Calculated properties

GeSiO4 (I41md), +0.5% biaxial strain in the (001) plane
functional: GGA-PBEsol
mean atomic volume: 8.7 Å^3/atom

ordered W₀.₂₅Mo₀.₇₅ (P2/m), +1.5% axial strain in the [100] direction
functional: EAM (force field)
mean atomic volume: 15.8 Å^3/atom

NiAg (P6̄m2)
functional: GGA-PBE
mean atomic volume: 14.4 Å^3/atom

YInGa4N6 (Cm)
functional: GGA-PBEsol
mean atomic volume: 12.8 Å^3/atom

In₂PI (P3m1), -0.8% biaxial strain parallel to (0001)
functional: PBE+D3(BJ)
mean atomic volume: 28.4 Å^3/atom

matlockite-type SrFCl
functional: PET-OMat-S (machine-learned potential)
mean atomic volume: 20.5 Å^3/atom
lab value: volume 19.74 Å³/atom (diffraction)

Ba2HgCuO4 (P4/mmm), +1.6% biaxial strain in the (100) plane
functional: PET-OMat-S (machine-learned potential)
mean atomic volume: 19.4 Å^3/atom

NaLaTi2O6 (P4/mmm), +1.2% uniaxial strain along [010]
functional: GGA-PBEsol
mean atomic volume: 11.7 Å^3/atom